Compound & Space group & System & Method & Remark & Result & experiment \\
\hline
tetragonal Sr$_2$HfO$_4$ & P4$_2$/ncm, tetragonal & neutral Hf$_\text{Sr}$ defect, supercell size: 28 atoms & HSE06@PBE & - & computed widest DOS gap near the Fermi level E$_F$ 4.017 eV; computed HOMO-LUMO energy gap ΔE$_{HL}$ 1.206 eV & - \\
WMo3Se2Te6 & P3m1 & - & PBE0@PBE & - & computed widest DOS gap near the Fermi level E$_F$ 1.367 eV; computed HOMO-LUMO energy gap ΔE$_{HL}$ 1.367 eV & - \\
hexagonal Na$_{17}$CdSb$_6$ & P$\bar{6}$2m, hexagonal & - & GGA-PBE & - & computed widest DOS gap near the Fermi level E$_F$ 0.325 eV; computed HOMO-LUMO energy gap ΔE$_{HL}$ 0.000 eV & - \\
monoclinic Na$_3$AlP$_2$ & C2/c, monoclinic & - & LDA & - & computed widest DOS gap near the Fermi level E$_F$ 1.246 eV; computed HOMO-LUMO energy gap ΔE$_{HL}$ 1.246 eV & - \\
tetragonal Sr$_2$ZrTiO$_6$ & I4/m, tetragonal & - & GGA-PBEsol & - & computed widest DOS gap near the Fermi level E$_F$ 2.668 eV; computed HOMO-LUMO energy gap ΔE$_{HL}$ 2.668 eV & - \\
2H-AuAlO$_2$ & P6$_3$/mmc, hexagonal & neutral V$_\text{O}$ defect, supercell size: 32 atoms & HSE06@PBE & - & computed widest DOS gap near the Fermi level E$_F$ 1.997 eV; computed HOMO-LUMO energy gap ΔE$_{HL}$ 1.997 eV & - \\
hexagonal MoSSe & P$\bar{6}$m2, hexagonal & - & HSEsol & - & computed widest DOS gap near the Fermi level E$_F$ 1.018 eV; computed HOMO-LUMO energy gap ΔE$_{HL}$ 1.018 eV & MoSSe (Janus 1H monolayer, P3m1): optical gap 1.75 eV (monolayer, 77 K, photoluminescence) \\
rock-salt lithium chloride & Fm$\bar{3}$m, cubic & neutral H$_\text{i}$ defect, supercell size: 32 atoms & WC & - & computed widest DOS gap near the Fermi level E$_F$ 2.545 eV; computed HOMO-LUMO energy gap ΔE$_{HL}$ 1.684 eV & undoped LiCl (NaCl structure, Fm-3m): band gap 9.4 eV \\
tetragonal K$_2$PdCl$_4$ (potassium tetrachloropalladate) & P4/mmm, tetragonal & at a (001) biaxial strain of +0.75% & HSE & doubtful & computed widest DOS gap near the Fermi level E$_F$ 3.146 eV & unstrained K2PdCl4 (P4/mmm): optical gap 1.83 eV (single crystal, 8 K, optical absorption) \\
orthorhombic Ga$_2$Al$_{13}$SiAs$_{16}$ & Fmm2, orthorhombic & - & GGA-PBEsol & - & computed widest DOS gap near the Fermi level E$_F$ 1.255 eV; computed HOMO-LUMO energy gap ΔE$_{HL}$ 0.000 eV & - \\
Bi$_2$OSe$_2$ & - & two-dimensional (2D) nanosheet & PW91 & - & computed widest DOS gap near the Fermi level E$_F$ 1.036 eV; computed HOMO-LUMO energy gap ΔE$_{HL}$ 1.036 eV & - \\
monoclinic Mg$_2$Zn$_2$SiGeS$_8$ & C2/m, monoclinic & - & r²SCAN+D3(BJ)-ATM & - & computed widest DOS gap near the Fermi level E$_F$ 0.280 eV; computed HOMO-LUMO energy gap ΔE$_{HL}$ 0.280 eV & - \\
Sb4Se3Te3 & P1 & neutral Sb vacancy (site 1 of 4), 30-atom cell & optB88-vdW & - & computed widest DOS gap near the Fermi level E$_F$ 0.209 eV; computed HOMO-LUMO energy gap ΔE$_{HL}$ 0.000 eV & undoped Sb2Se1.5Te1.5 (alloy): optical gap 0.09 eV (optical properties) \\
tetragonal MgFe$_2$O$_4$ (magnesium ferrite) & I4$_1$/amd, tetragonal & neutral Mg$_\text{Fe}$ defect, supercell size: 28 atoms & HSE03 & - & computed widest DOS gap near the Fermi level E$_F$ 0.836 eV; computed HOMO-LUMO energy gap ΔE$_{HL}$ 0.509 eV; net spin magnetisation per cell 6 μB; maximum local spin moment 4.217 μB & - \\
tetragonal HfZrSi$_2$O$_8$ & I$\bar{4}$m2, tetragonal & N$_\text{O}$ defect (site 1 of 2), 4.17% N doping & GGA-PBE & - & computed widest DOS gap near the Fermi level E$_F$ 3.254 eV; computed HOMO-LUMO energy gap ΔE$_{HL}$ 0.718 eV & - \\
beta-silicon nitride & - & - & HSE & - & computed widest DOS gap near the Fermi level E$_F$ 5.724 eV; computed HOMO-LUMO energy gap ΔE$_{HL}$ 5.724 eV & Si3N4 (amorphous): band gap 5.0 eV (298 K) \\
MgCdZnO3 & P3m1 & neutral Cd vacancy (site 1 of 2), 36-atom cell & r²SCAN & - & computed widest DOS gap near the Fermi level E$_F$ 0.579 eV; computed HOMO-LUMO energy gap ΔE$_{HL}$ 0.000 eV & - \\
triclinic In$_3$Ga$_4$P$_7$ & P1, triclinic & - & GGA-PBEsol & - & computed widest DOS gap near the Fermi level E$_F$ 1.060 eV; computed HOMO-LUMO energy gap ΔE$_{HL}$ 1.060 eV & - \\
orthorhombic SnSiO$_4$ & Cmmm, orthorhombic & neutral V$_\text{Si}$ defect, supercell size: 24 atoms & HSE06+D3(BJ) & - & computed widest DOS gap near the Fermi level E$_F$ 2.871 eV; computed HOMO-LUMO energy gap ΔE$_{HL}$ 0.000 eV; net spin magnetisation per cell 3.999 μB; maximum local spin moment 0.551 μB & - \\
zinc-blende MgSe & F-43m & Fe substituting for Mg, 1 in 27 & r²SCANh & doubtful & computed widest DOS gap near the Fermi level E$_F$ 2.392 eV & undoped MgSe (zinc blende, F-43m): band gap 4.05 eV (300 K) \\
HfZr2TiO8 & I-4 & In substituting for Ti, 1 in 4 & HSEsol & - & computed widest DOS gap near the Fermi level E$_F$ 4.776 eV; computed HOMO-LUMO energy gap ΔE$_{HL}$ 0.000 eV; net spin magnetisation per cell 0.989 μB; maximum local spin moment 0.080 μB & - \\
Ti2N2O & Cc & - & mBJ & - & computed widest DOS gap near the Fermi level E$_F$ 2.042 eV; computed HOMO-LUMO energy gap ΔE$_{HL}$ 2.042 eV & - \\
Zr2Sn2S7Se & P3m1 & - & GGA-PBE & - & computed widest DOS gap near the Fermi level E$_F$ 0.384 eV; computed HOMO-LUMO energy gap ΔE$_{HL}$ 0.384 eV & - \\
Bi2Se3 & Pnma & Cr substituting for Bi (site 1 of 2), 6.25% Cr & r²SCAN0 & - & computed widest DOS gap near the Fermi level E$_F$ 1.972 eV; computed HOMO-LUMO energy gap ΔE$_{HL}$ 1.972 eV; net spin magnetisation per cell 3 μB; maximum local spin moment 3.326 μB & undoped Bi2Se3 (tetradymite type, R-3m): band gap 0.28 eV \\